Simulation summary

CrCo3 in Pm-3m, Mn substituting for Cr, 1 in 8 | DFT-LDA | density of states within about 0.4 eV of the Fermi energy 1.449 states/eV per atom | spin polarization ratio near the Fermi energy 17.71 % | cell spin magnetic moment 2.738 μ_B | max. atomic spin moment m_s 2.128 μ_B
orthorhombic BaTeSe in Imm2, neutral Se antisite on the Te site (4-fold site), 36 atoms per supercell | TM | density of states within about 0.4 eV of the Fermi energy 0.182 states/eV per atom
delta-TiN, La replacing Ti, on 1 of 27 sublattice sites | DFT (PBEsol) | density of states within about 0.4 eV of the Fermi energy 0.392 states/eV per atom
hexagonal Ga3Pu in P6_3/mmc, Pb replacing Ga, on 1 of 18 sublattice sites | r2SCAN meta-GGA (remark: not the ground state) | density of states within about 0.4 eV of the Fermi energy 0.794 states/eV per atom | spin polarization ratio near the Fermi energy 58.27 % | cell spin magnetic moment 30.94 μ_B | max. atomic spin moment m_s 5.078 μ_B
monoclinic W3NbS3Se5 in Pm | optB88-vdW | density of states within about 0.4 eV of the Fermi energy 0.268 states/eV per atom
monoclinic Sn5La2 in P2/m, neutral vacant La site (10-fold site), 28 atoms per supercell | r2SCAN meta-GGA | density of states within about 0.4 eV of the Fermi energy 0.521 states/eV per atom
orthorhombic V4C3 in Cmmm, neutral vacant C site (site 1 of 2), 28 atoms per supercell | HSE06 hybrid DFT | density of states within about 0.4 eV of the Fermi energy 0.448 states/eV per atom
tetragonal Cu2Pd3W in P4/mmm | DFT-LDA | density of states within about 0.4 eV of the Fermi energy 0.660 states/eV per atom
hexagonal InZnHf4N2 in P-6m2, neutral Hf antisite on the Zn site, 32 atoms per supercell | r2SCAN meta-GGA | density of states within about 0.4 eV of the Fermi energy 0.420 states/eV per atom
tetragonal Al5PtMg in P4/mmm | r2SCAN+SOC | density of states within about 0.4 eV of the Fermi energy 0.312 states/eV per atom
orthorhombic NbTa4Ge in Amm2 | OFR2 | density of states within about 0.4 eV of the Fermi energy 0.781 states/eV per atom
tetragonal Au4Ta in I4/m | HSE06 hybrid DFT | density of states within about 0.4 eV of the Fermi energy 0.488 states/eV per atom
triclinic WCuO4 in P-1 | DFT (PBEsol) (remark: not the ground state) | density of states within about 0.4 eV of the Fermi energy 0.209 states/eV per atom | spin polarization ratio near the Fermi energy -23.91 % | max. atomic spin moment m_s 0.607 μ_B [measured: ordered moment 0.67 μB (triclinic cuproscheelite, for Cu)]
monoclinic Co3Fe5B4 in Cm, neutral vacant Co site (next to 4 B, 4 Co and 7 Fe), 36 atoms per supercell | r2SCAN meta-GGA | density of states within about 0.4 eV of the Fermi energy 0.518 states/eV per atom | spin polarization ratio near the Fermi energy -49.90 % | cell spin magnetic moment 45.84 μ_B | max. atomic spin moment m_s 2.811 μ_B
rhombohedral Al3CuCo in R3m, Pb replacing Al (next to 3 Co), on 1 of 21 sublattice sites | HSE12 | density of states within about 0.4 eV of the Fermi energy 0.265 states/eV per atom | spin polarization ratio near the Fermi energy -11.03 % | cell spin magnetic moment 12.38 μ_B | max. atomic spin moment m_s 1.900 μ_B
trigonal Sn2TaSSe5 in P3m1, neutral S antisite on the Se site (site 5 of 5), 36 atoms per supercell | r2SCAN+D3(BJ) | density of states within about 0.4 eV of the Fermi energy 0.238 states/eV per atom
Sc5O2 in P-1 | HISS | density of states within about 0.4 eV of the Fermi energy 0.634 states/eV per atom
orthorhombic Al7Ti8Ge in Fmmm, middle impurity pair | r2SCAN meta-GGA | density of states within about 0.4 eV of the Fermi energy 0.742 states/eV per atom | defect pairing energy (negative when pairing is favourable) 0.048 eV
monoclinic Hf4SSe3Te4 in Pm | r2SCAN+D3(BJ) | density of states within about 0.4 eV of the Fermi energy 0.123 states/eV per atom
orthorhombic Cu2MgO4 in Imma, N replacing O (next to 2 Cu and 2 Mg), with 6.25% nitrogen | DFT (PBEsol) | density of states within about 0.4 eV of the Fermi energy 0.711 states/eV per atom | spin polarization ratio near the Fermi energy -5.92 % | max. atomic spin moment m_s 0.737 μ_B
trigonal HfScN in P3m1 | r2SCAN+SOC | density of states within about 0.4 eV of the Fermi energy 0.661 states/eV per atom
tetragonal Ir4Ba3Ge4 in I-42m, Co replacing Ir, on 1 of 12 sublattice sites | r2SCAN+rVV10 | density of states within about 0.4 eV of the Fermi energy 0.531 states/eV per atom
monoclinic Sc4CN in C2/m | HSE06 hybrid DFT | density of states within about 0.4 eV of the Fermi energy 0.415 states/eV per atom
tetragonal CoHfGe2 in P4/nmm, Ti replacing Hf, on 1 of 8 sublattice sites | HSE06 hybrid DFT | density of states within about 0.4 eV of the Fermi energy 0.317 states/eV per atom